ScSbO₄ (space group Cmmm), temperature: 300; r2SCAN meta-GGA; lattice thermal conductivity κ_L in the c direction at 300 K from the phonon BTE with the r2SCAN functional: 52.42 W/(m K); lattice heat conductivity over linear thermal expansivity (λ_lat/α) at 300 K with the r2SCAN functional: 8.42 MW/m
KCaSiS3 (space group C2/m), temperature: 300; r2SCAN meta-GGA; lattice thermal conductivity κ_L in the c direction at 300 K from the phonon BTE with the r2SCAN functional: 1.54 W/(m K)
ordered BeTe₀.₈S₀.₂ (space group I4̄), temperature: 300; r2SCAN+rVV10; lattice thermal conductivity κ_L in the c direction at 300 K from the phonon BTE with the r2SCAN functional: 30.61 W/(m K); increase in lattice thermal conductivity on isotopic purification at 300 K (dispersion-corrected r2SCAN): 19.7 %
Na₂PbCd₃O₆ (space group P3₁12), temperature: 300; r2SCAN meta-GGA; lattice thermal conductivity κ_L in the c direction at 300 K from the phonon BTE with the r2SCAN functional: 2.10 W/(m K)
SrZnO₂ (space group Pnma), temperature: 300; r2SCAN meta-GGA; lattice thermal conductivity κ_L in the c direction at 300 K from the phonon BTE with the r2SCAN functional: 3.91 W/(m K)
CoSc₆AlO₁₂ (space group R3̄), temperature: 300; r2SCAN meta-GGA; lattice thermal conductivity κ_L in the c direction at 300 K from the phonon BTE with the r2SCAN functional: 16.40 W/(m K)
Be₂BAsSeS (space group P3m1), temperature: 300; r2SCAN meta-GGA; lattice thermal conductivity κ_L in the c direction at 300 K from the phonon BTE with the r2SCAN functional: 59.07 W/(m K)
AlAsO₄ (space group I4₁md), temperature: 300, grain: 20; r2SCAN meta-GGA; lattice thermal conductivity κ_L in the c direction at 300 K from the phonon BTE with the r2SCAN functional: 30.92 W/(m K)
Co₂Al₄O₉ (space group P3̄c1), temperature: 300; r2SCAN meta-GGA; lattice thermal conductivity κ_L in the c direction at 300 K from the phonon BTE with the r2SCAN functional: 34.18 W/(m K)
La₃BiThSbHO₃ (space group Pmm2), temperature: 300; r2SCAN meta-GGA; lattice thermal conductivity κ_L in the c direction at 300 K from the phonon BTE with the r2SCAN functional: 2.49 W/(m K)
LuAlO₃ (space group Pnma), temperature: 300; r2SCAN meta-GGA; lattice thermal conductivity κ_L in the c direction at 300 K from the phonon BTE with the r2SCAN functional: 11.56 W/(m K); vs measured: thermal conductivity 11 W/(m K) (perovskite, 298 K, undoped, average of literature values)
GeO₂ (space group Pbca), temperature: 300; r2SCAN meta-GGA; lattice thermal conductivity κ_L in the c direction at 300 K from the phonon BTE with the r2SCAN functional: 22.59 W/(m K); vs measured: GeO2 (P42/mnm): thermal conductivity 52.9 W/(m K) (film, 1100 nm, along c, 300 K, time-domain thermoreflectance)
LaAsSe (space group Pnma), temperature: 300; r2SCAN+rVV10; lattice thermal conductivity κ_L in the c direction at 300 K from the phonon BTE with the r2SCAN functional: 3.07 W/(m K)
Ag₃AuIn₂Ga₂Te₈ (space group P4̄), temperature: 300; r2SCAN+rVV10; lattice thermal conductivity κ_L in the c direction at 300 K from the phonon BTE with the r2SCAN functional: 0.42 W/(m K)
TaNb₂B₃O₁₂ (space group I4₁/amd), temperature: 300; r2SCAN meta-GGA; lattice thermal conductivity κ_L in the c direction at 300 K from the phonon BTE with the r2SCAN functional: 35.43 W/(m K)
YbYHf₂Si₈C₃N₁₁ (space group P1), temperature: 300; r2SCAN meta-GGA; lattice thermal conductivity κ_L in the c direction at 300 K from the phonon BTE with the r2SCAN functional: 2.10 W/(m K)
AlCl₃ (space group R3̄c), temperature: 300; r2SCAN meta-GGA; lattice thermal conductivity κ_L in the c direction at 300 K from the phonon BTE with the r2SCAN functional: 6.15 W/(m K); lattice thermal conductivity enhancement on isotopic purification at 300 K (r2SCAN): 1.3 %
SmIn₂Ga₃O₉ (space group P6₃cm), temperature: 300; r2SCAN meta-GGA; lattice thermal conductivity κ_L in the c direction at 300 K from the phonon BTE with the r2SCAN functional: 13.36 W/(m K)
BeBON (space group R3m), temperature: 300; r2SCAN meta-GGA; lattice thermal conductivity κ_L in the c direction at 300 K from the phonon BTE with the r2SCAN functional: 257.63 W/(m K)
NiPt3S4 (space group P42/m), temperature: 300; r2SCAN meta-GGA; lattice thermal conductivity κ_L in the c direction at 300 K from the phonon BTE with the r2SCAN functional: 23.81 W/(m K)
BeO (space group F4̄3m), temperature: 300, grain: 20; r2SCAN+rVV10; lattice thermal conductivity κ_L in the c direction at 300 K from the phonon BTE with the r2SCAN functional: 470.58 W/(m K); vs measured: BeO (P63mc): thermal conductivity 220 W/(m K)
BiRh3S6 (space group P-31c), temperature: 300; r2SCAN+rVV10; lattice thermal conductivity κ_L in the c direction at 300 K from the phonon BTE with the r2SCAN functional: 2.75 W/(m K)
YTa₃S₆ (space group P6₃22), temperature: 300; r2SCAN+rVV10; lattice thermal conductivity κ_L in the c direction at 300 K from the phonon BTE with the r2SCAN functional: 6.53 W/(m K)
MgAlSiP3 (space group C2221), temperature: 300; r2SCAN meta-GGA; lattice thermal conductivity κ_L in the c direction at 300 K from the phonon BTE with the r2SCAN functional: 37.75 W/(m K)